Simulation summary

When Al4CdMnO8 [F-43m] is calculated with TM, the magnetization M is 0.36 μ_B/atom. We ran DFT (r2SCAN) on Ge4Si3C [Cm] and found that its a-axis lattice constant is 6.534 Å, its b-axis lattice constant is 3.772 Å, its cell length c is 12.51 Å, its density is 4.231 g/cm³, its average nearest-neighbor distance is 2.219 Å and its mean separation ⟨d⟩ between germanium and its 4 closest neighbors is 2.347 Å. We ran DFT (r2SCAN) on TiTa3C4(11-20) [R-3m] (film 7.8 angstroms in thickness) and found that its average nearest-neighbor distance is 2.121 Å, its height difference between the highest and lowest nuclei in the film is 6.314 Å and its smallest interatomic separation is 2.053 Å. We ran N12-SX on AgCaSr(110) [I4mm] (film 10.7 angstroms in thickness) and found that its theoretical bandgap is 0.00 eV. When a neutral vacant N site (site 3 of 3) in Mo5WN3 [P3m1] (36-site supercell) is calculated with hybrid DFT (HSE06), the DOS within ~0.4 eV of EF is 0.458 states/eV per atom. We ran r²SCAN+D3(BJ) on ordered SnS1.2Se0.8 [P3m1] and found that its theoretical largest energy gap near the Fermi level is 0.951 eV and its theoretical electronic gap between occupied and empty levels is 0.951 eV. Experiment gives SnS1.2Se0.8 (alloy, P-3m1) an optical gap of 1.71 eV (300 K, piezoreflectance). We ran DFT (r2SCAN) on Co at the Cu position in Cu2BaO2 [I4_1/amd] (substituted fraction x = 1/12) and found that its a-axis lattice constant is 5.738 Å, its cell length c is 10.03 Å, its average distance from the impurity site to the 2 nearest atoms is 1.810 Å and its change in average atomic volume is 0.227 %. When orthorhombic barium vanadium sulfide(110) (film 5.7 angstroms in thickness) is calculated with DFT (r2SCAN) (remark: doubtful: this method may have relaxed the cell to another structure than the given one), the electron affinity (EA) is 3.13 eV.